Calculations on Au2S4SiZn (#82) with GGA-PBEsol (remark: doubtful) yield a hole mass (harmonic mean over directions) of 0.875 m_e.
Calculations on TiS3 (titanium trisulphide) (#11) (shear strain of +3% between the [010] and [001] directions) with GLLB-SC yield a hole mass (harmonic mean over directions) of 0.703 m_e. As measured, unstrained TiS3 (P21/m) has a hole mass of 0.95 m_e (along b, nano-ARPES).
With MS-PBEl, we obtain for CdPb4S2Se3 (#166) a hole mass (harmonic mean over directions) of 0.217 m_e.
With SCAN+rVV10, we obtain for C7H6N2 (P21) (at 0.5 GPa) (remark: doubtful) a hole mass (harmonic mean over directions) of 5.759 m_e.
Calculations on RbPbRhF6 (rubidium lead rhodium fluoride) (#216) (6 GPa) with r²SCAN (remark: doubtful) yield a hole mass (harmonic mean over directions) of 4.822 m_e.
Calculations on Sc3GaAl2N6 (scandium gallium aluminum nitride) (#8) with r²SCAN yield a hole mass (harmonic mean over directions) of 0.628 m_e.
With GGA-PBEsol, we obtain for BaCaZnSe3 (Cm) a hole mass (harmonic mean over directions) of 0.471 m_e and an energy relative to the Cmcm order of 80.29 meV/atom.
With r²SCAN, we obtain for AgFO2Se (#11) (remark: doubtful) a hole mass (harmonic mean over directions) of 2.421 m_e.
With r²SCAN+rVV10, we obtain for carbon dioxide-III (#64) a hole mass (harmonic mean over directions) of 3.178 m_e.
With GGA-PBEsol, we obtain for B6Sb (#166) a hole mass (harmonic mean over directions) of 0.517 m_e, a shear modulus (Hill average) of 136.6 GPa, a Young's modulus (Hill average) of 322.0 GPa, an elastic constant C11 of 386.3 GPa and an elastic constant C12 of 117.4 GPa.
Calculations on Zr3Sn2S3Se7 (P3m1) with rev-vdW-DF2 yield a hole mass (harmonic mean over directions) of 0.652 m_e.
Calculations on GaInSSe (#31) (+1% (001) biaxial strain) with r²SCAN yield a hole mass (harmonic mean over directions) of 0.711 m_e, an energy relative to the unstrained cell of 0.654 meV/atom and a mean in-plane stress, positive in tension of 0.507 GPa.